Calculations on LuTiB4 in Immm with rev-vdW-DF2 yield an average DOS within approximately ±0.4 eV of the Fermi level of 0.227 states/eV per atom.
Calculations on face-centered cubic nickel with MEAM (force field) yield an average volume per atom of 10.9 Å^3/atom. Measurements on it find a volume of 10.94 Å³/atom (293 K, diffraction).
Calculations on neutral V_Zn in ZnSiCl6 in R-3 (32-site supercell) with PBE+D3(BJ) yield a total spin moment per cell of 1.992 μ_B and a largest local magnetic moment (spin contribution) of 0.118 μ_B.
Calculations on a freestanding sheet of 2H-tin disulfide in P-3m1 (1 monolayer) with LDA yield a calculated lowest direct band-gap energy E_dir of 1.655 eV. In the lab, bulk SnS2 (CdI2 type (C6), P-3m1) shows a smallest direct gap of 2.88 eV (direct transition, optical absorption).
With r2SCAN, we obtain for ordered Ta0.5Nb0.5As0.5P0.5 in Imm2 an average DOS within approximately ±0.2 eV of the Fermi level of 0.132 states/eV per atom.
With AM05, we obtain for CoPtCu in P3m1 an average DOS within approximately ±0.4 eV of the Fermi level of 0.949 states/eV per atom, a spin polarization near EF of -62.64 % and a largest local magnetic moment (spin contribution) of 1.836 μ_B.
Calculations on AgSe3 in Im-3m with r2SCAN yield a ΔEf of 0.06 eV atom⁻¹.
Calculations on neutral V_S (site 3 of 3) in ordered NbS1.5Se0.5 in P3m1 (24-site supercell) with PBE+D3(BJ) yield an average DOS within approximately ±0.4 eV of the Fermi level of 0.580 states/eV per atom.
With PBEsol, we obtain for MgPbTi2O6 in I4mm a mean clamped-ion dielectric constant of 5.404, a n_avg (long-wavelength limit, mean over directions) of 2.325 and a birefringence (ne − no) of -0.050.
Calculations on Sn substituting for Al in GaAlAs2 in P-4m2 (under +2% of biaxial strain in the (001) plane, 1 in 8) with PBE yield a lattice parameter along the a axis of 4.144 angstrom, a c lattice constant of 5.734 angstrom, an average distance from the dopant site to its 4 nearest neighbors of 2.682 angstrom and a relative change in volume per atom of 1.508 %.
Calculations on the (10-10) surface of PdNi in R-3m (4.6-Å-thick slab) with PBEsol yield a mean nearest-neighbor separation of 2.427 angstrom, a slab thickness d between the centres of the outermost atoms of 3.460 angstrom and a minimum atomic pair distance r_min of 2.364 angstrom.
Calculations on a neutral W vacancy in WTaS3Se in P3m1 (24-atom cell) with PBE yield an average DOS within approximately ±0.4 eV of the Fermi level of 0.607 states/eV per atom.
With PBE, we obtain for neutral V_Se (site 5 of 5) in ordered NbMoSe2.5Te1.5 in Pm (24-site supercell, all Δμ = 0 relative to the elemental phases) (remark: doubtful: it includes the strain energy of another functional's geometry) a defect formation energy of 2.31 eV.
With LDA, we obtain for tin ditelluride in I41/amd an average DOS within approximately ±0.4 eV of the Fermi level of 0.684 states/eV per atom.
With PBE0, we obtain for a freestanding sheet of CdI2-type magnesium chloride (3-layer) a calculated Eg of 7.72 eV. In the lab, bulk MgCl2 (R-3m) shows a band gap of 9.2 eV.
With PBE, we obtain for ordered FeSe0.5Te0.5 in P-6m2 a ΔEf of 0.04 eV atom⁻¹.
With r2SCAN, we obtain for neutral Ga_Al (site 2 of 2) in GaAl2N3 in Cmc21 (48-site supercell, all Δμ = 0 relative to the elemental phases) a defect formation energy of 1.98 eV.
Calculations on copper indium diselenide in R3m with PBEsol yield a lattice parameter along the a axis of 4.075 angstrom, a c lattice constant of 20.00 angstrom, a volumetric mass density of 5.825 g/cc, a mean nearest-neighbor separation of 2.448 angstrom and a minimum atomic pair distance r_min of 2.386 angstrom. As measured, CuInSe2 (chalcopyrite, I-42d) has a density of 5.77 g/cm³.
With LDA, we obtain for the (001) surface of rock-salt hafnium nitride in Fm-3m (11.2-Å-thick slab) (remark: doubtful: it includes the strain energy of another functional's geometry) a surface energy of 1.94 J m-2.
With PBEsol, we obtain for the (11-20) surface of ordered InP0.5Sb0.5 in P3m1 (4.4-Å-thick slab) a calculated Eg of 1.56 eV.
Calculations on neutral V_C in YRh3C in Pm-3m (40-site supercell) with PBE0 yield a calculated highest occupied to lowest unoccupied eigenvalue gap of 0.000 eV.
With PBE, we obtain for the (11-20) surface of ordered Mg0.75Zn0.25O in R-3m (6.0-Å-thick slab) an ionization energy of 4.82 eV.
Calculations on neutral V_Ge (4-fold site) in CaBe2Ge2 in P4/nmm (30-site supercell) with PBE yield an average DOS within approximately ±0.4 eV of the Fermi level of 0.166 states/eV per atom.
Calculations on a sheet of Janus SnSSe in P3m1 (3 layers) with PBE+D3(BJ) yield a cleavage energy of 0.36 J m-2.
With PBE, we obtain for Si_As (site 1 of 2) in ordered AlP0.2As0.4Sb0.4 in P1 (1 out of 6) (remark: doubtful) a substitution energy of 1.71 eV.
With PET-OMat-S (machine-learned potential), we obtain for ordered In2S2Te0.5Se0.5 in P1 a Hill-averaged shear modulus GH of 15.32 GPa, a VRH Young's modulus of 42.28 GPa, a largest normal-mode wavenumber at the simulation cell's Brillouin-zone center of 295.2 cm^-1, an E_mix (ref. In2S2Se and In2S2Te, both C2) of 2.544 meV per atom, a Poisson's ratio νH in the Hill approximation of 0.379 and an isotropic aggregate VP of 3.889 km/s.
Calculations on the (111) surface of L12 Au3Ag in Pm-3m (9.4-Å-thick slab) with PBEsol yield a surface energy of 1.03 J m-2.
With revPBE, we obtain for the (001) surface of B20 AlPt (9.7-Å-thick slab) an average DOS within approximately ±0.2 eV of the Fermi level of 0.284 states/eV per atom.
With PET-OMat-S (machine-learned potential), we obtain for Hg8Se3STe4 in P3m1 a ΔEf of -0.15 eV atom⁻¹.
With optB88-vdW, we obtain for neutral V_Sr in BaSrZrGeO6 in F-43m (40-site supercell, all Δμ = 0 relative to the elemental phases) (remark: doubtful: it includes the strain energy of another functional's geometry) a defect formation energy of 8.89 eV.
With PBE, we obtain for RbKGeF6 in P3m1 a ΔEf of -2.74 eV atom⁻¹.
With PBE+D3(BJ), we obtain for a freestanding sheet of ordered InTe0.5Se0.5 in R3m (2-layer) a cleavage energy of 0.32 J m-2.